Simulation summary

| Crystal | Space group | Case | Theory | Remark | Result | lab value |
|---|---|---|---|---|---|---|
| VK2CS | P-6m2, No. 187 | - | DFT-LDA | - | formation enthalpy 0.2 eV/atom | - |
| Ti4GeC3 | P-43m, No. 215 | - | MACE-MPA-0 (machine-learned potential) | without LO-TO splitting | ω_max(Γ) 489 1/cm | - |
| alpha-quartz silicon(IV) oxide | P3221, No. 154 | [1-100] axis strained uniaxially by +3% | GGA-PBE | - | mean ε_trans -0.287 % | - |
| Hf2CN | P-3m1 | - | GGA-PBE | - | electronic density of states near the Fermi level (within about 0.2 eV) 0.294 states/eV per atom; average band velocity magnitude at EF 5.419 10⁵ m/s | - |
| InGaBN3 | P3m1, No. 156 | - | GGA-PBE | - | hole effective mass (harmonic mean over directions) 0.389 m_0 | - |
| CdAs2O6 | P-31m | +3% biaxial strain in the (0001) plane | PET-OMAD-S (machine-learned potential) | - | energy relative to the unstrained structure 23.26 meV atom⁻¹; average of the two in-plane principal stresses (tension taken as positive) 10.68 GPa | - |
| rock-salt scandium(III) nitride | - | - | GGA-PBE | without LO-TO splitting | ω_max(Γ) 290 1/cm | ScN (Fm-3m): highest zone-centre phonon 340.7 cm⁻¹ (film, spectroscopic ellipsometry) |
| SnSiGe2 | P3m1 | +3% uniaxial strain along [11-20] | DFT-LDA | - | electronic density of states near the Fermi level (within about 0.2 eV) 0.076 states/eV per atom; energy relative to the unstrained structure 6.671 meV atom⁻¹; uniaxial stress σ (positive in tension) 3.009 GPa | - |
| GeHfO3 | Amm2, No. 38 | - | GGA-PBE | - | theoretical density 7.030 g/cm3; mean nearest-neighbour distance 1.964 Å; unit-cell parameter a 4.034 Å; cell length b 5.781 Å; lattice constant c 6.059 Å; average distance from the Hf site to its 6 nearest neighbors 2.097 Å | - |
| AlGa6Sb7 | Imm2, No. 44 | P = 6 GPa | GGA-PBEsol | - | hole effective mass (harmonic mean over directions) 0.102 m_0 | - |
| lithium cobalt(II) phosphate (LiCoPO4) | I-4, No. 82 | - | PET-OMat-S (machine-learned potential) | doubtful: it includes the strain energy of another functional's geometry | energy relative to the Pnma phase -35.58 meV atom⁻¹ | - |
| MnLi2F5 | C2/c, No. 15 | [010] axis strained uniaxially by -1% | GGA-PBEsol | not the ground state | distance from F to its farthest first-shell neighbor 2.335 Å; mean ε_trans 0.413 % | - |
| CuAu-I-type MnPt | - | - | BLYP | doubtful: it includes the strain energy of another functional's geometry | formation enthalpy -0.4 eV/atom | - |
| AlN | P63/mmc | +1.5% uniaxial strain along [11-20], other dimensions held | GGA-PBE | doubtful | CBM effective mass 0.31 m_0 | - |
| cubic trisodium bismuthide | - | - | r2SCAN meta-GGA | - | formation enthalpy -0.5 eV/atom | Na3Bi (hexagonal, P63/mmc): formation enthalpy -45.5 kcal/mol (298 K) |
| VTaH | Cm, No. 8 | (001)-plane biaxial strain: +1% | rSCAN | - | electronic density of states near the Fermi level (within about 0.2 eV) 0.580 states/eV per atom; average band velocity magnitude at EF 4.722 10⁵ m/s | - |
| ordered AlP0.75As0.25 | P-4m2, No. 115 | (001)-plane biaxial strain: +0.75% | GW (G₀W₀@PBEsol) | - | computed band gap Eg 2.1 eV | - |
| BAlAsSb | R3m, No. 160 | - | PET-OMat-S (machine-learned potential) | without LO-TO splitting | ω_max(Γ) 583 1/cm | - |
| NiHgF3 | Pm-3m | - | MACE-MPA-0 (machine-learned potential) | - | polycrystalline longitudinal sound velocity 4.481 km s⁻¹; transverse sound velocity vt of the polycrystalline aggregate 2.193 km s⁻¹; Debye temperature from elastic constants 308.0 K | - |
| L10 NiZn | P4/mmm | -0.8% biaxial strain in the (001) plane | GGA-PBE | - | unit-cell parameter a 2.695 Å; lattice constant c 3.322 Å; theoretical density 8.542 g/cm3; mean nearest-neighbour distance 2.528 Å; shortest Zn–neighbor distance in the first coordination shell 2.528 Å; distance from Zn to its farthest first-shell neighbor 2.695 Å | unstrained NiZn (β1, tetragonal AuCu type, P4/mmm): a = 2.76, c = 3.22 Å |
| RhCo11 | Pmm2 | at 15 GPa | DFT-LDA | - | net spin moment 1.3 Bohr magnetons per atom | - |
| CrAuSr2O4 | P4/mmm, No. 123 | - | GGA-PBE | not the ground state | formation enthalpy -1.8 eV/atom | - |
| ordered Mg0.5Zn0.5O | P3m1, No. 156 | - | revPBE | - | formation enthalpy -2.1 eV/atom | - |
| sodium orthostannate (Na4SnO4) | P-1, No. 2 | [001] axis strained uniaxially by -1.5% | PET-MAD-S 1.6 (machine-learned potential) | - | energy relative to the unstrained structure 0.547 meV atom⁻¹; uniaxial stress σ (positive in tension) -0.771 GPa | - |
| CGeSi14 | P-42m | - | PET-OMAD-S (machine-learned potential) | without LO-TO splitting | ω_max(Γ) 618 1/cm | - |
| paraelectric LiNbO3 | R-3c | -1.5% biaxial strain in the (0001) plane | DFT-LDA | - | energy relative to the unstrained structure 4.903 meV atom⁻¹; average of the two in-plane principal stresses (tension taken as positive) -4.822 GPa | - |
| AlB5N4As2 | P3m1, No. 156 | - | r2SCAN+rVV10 | - | formation enthalpy 0.1 eV/atom | - |
| Zn3S2Se | Cm, No. 8 | [100] axis strained uniaxially by -0.8% | HSE06@PBE | - | computed smallest valence-to-conduction band gap at the same k-point 2.830 eV | - |
| AlAgH4 | I41/a, No. 88 | in the NaAlH4 lattice | PET-MAD-S 1.6 (machine-learned potential) | without LO-TO splitting | ω_max(Γ) 1596 1/cm | - |
| WNb | I41/amd, No. 141 | (110)-plane biaxial strain: -1% | GGA-PBE | - | volume 17 Å3/atom | - |
| Mg3Cd3SSe5 | P3m1, No. 156 | - | GGA-PBE | - | K0 46 GPa | - |
| BaGa2H2 | P-3m1 | +1.5% uniaxial strain along [0001] | GGA-PBEsol | - | volume 17 Å3/atom | unstrained BaGa2H2 (P-3m1): volume 17.40 Å³/atom (diffraction) |